Calculated properties

Li2O (Fm-3m)
functional: GGA-PBE
volume: 8.2 Å³/atom
measured: volume 8.18 Å³/atom (diffraction)

silver tungsten oxide (Pbam)
functional: r2SCAN+rVV10
volume: 12.8 Å³/atom

Sr2TiVO6 (P4/mmm)
functional: r2SCAN+U
volume: 11.7 Å³/atom

nickel diiodide (Pnma)
functional: r2SCAN+rVV10
volume: 28.7 Å³/atom

Bi2Mn2Se5 (R-3m)
functional: r²SCAN
volume: 28.2 Å³/atom

Zr4C3N (P6_3/mmc)
functional: r²SCAN
volume: 13.0 Å³/atom

Sr2TiMoO6 (I4/m)
functional: r2SCAN+U
volume: 12.4 Å³/atom

vanadium antimonate (P-42_1m)
functional: r²SCAN
volume: 11.0 Å³/atom

BaPd4Ge4 (I422)
functional: r²SCAN
volume: 20.3 Å³/atom

LuOs2Si2 (I4/mmm)
functional: GGA-PBE
volume: 16.5 Å³/atom

UNSe (P4/nmm)
functional: r²SCAN
volume: 17.4 Å³/atom

NiPdO(PO4) (C2/c)
functional: r2SCAN+U
volume: 11.3 Å³/atom

TlAlF4 (P2/c)
functional: r²SCAN
volume: 16.5 Å³/atom
measured: TlAlF4 (P4/mmm): volume 14.36 Å³/atom (diffraction)

CdInAlTe4 (Pc)
functional: r²SCAN
volume: 35.0 Å³/atom

DyAu2Ga (P2_1/c)
functional: GGA-PBE
volume: 20.0 Å³/atom

Cs2HgSn (P1)
functional: r²SCAN
volume: 48.3 Å³/atom

CeMg2Hg (P4/nmm)
functional: r²SCAN
volume: 25.2 Å³/atom

KVO3·H2O (Pnma)
functional: r²SCAN
volume: 12.5 Å³/atom

holmium sesquisulfide (Pnma)
functional: GGA-PBE
volume: 21.3 Å³/atom

CoCr4VS8 (P2/m)
functional: r²SCAN
volume: 16.6 Å³/atom

Han purple (BaCuSi2O6) (I4/mmm)
functional: r2SCAN+rVV10
volume: 13.7 Å³/atom
measured: BaCuSi2O6 (I41/acd): volume 13.86 Å³/atom (diffraction)

V3SnN (R-3c)
functional: r²SCAN
volume: 13.6 Å³/atom

MgRhIr2 (Imm2)
functional: r²SCAN
volume: 14.3 Å³/atom

Ag3U4O13 (Amm2)
functional: r2SCAN+U
volume: 17.1 Å³/atom

Mg2ZnN2 (I4/mmm)
functional: GGA-PBE
volume: 12.2 Å³/atom

EuLuCuSe3 (Cmcm)
functional: r2SCAN+rVV10
volume: 22.8 Å³/atom

MgInGaO4 (R3m)
functional: r²SCAN
volume: 11.6 Å³/atom

Ba2MnF6 (I4/mmm)
functional: HSE
volume: 16.1 Å³/atom

Rb3TiS3Br (P6_3)
functional: r2SCAN+rVV10
volume: 30.9 Å³/atom

ordered Sr0.5Ca0.5S (P4/mmm)
functional: HSEsol
volume: 24.7 Å³/atom

Li3AgF6 (R-3)
functional: r²SCAN
volume: 11.0 Å³/atom

KLi2As (R-3m)
functional: r2SCANh
volume: 23.6 Å³/atom